NaSr3TaO6 (R-3c): theory against experiment

Lattice constant a
- calculated, r2SCAN meta-GGA: 9.789 Å
- lab: 9.787 Å (single crystal, single-crystal X-ray diffraction)

Lattice constant c
- calculated, r2SCAN meta-GGA: 11.58 Å
- lab: 11.611 Å (single crystal, single-crystal X-ray diffraction)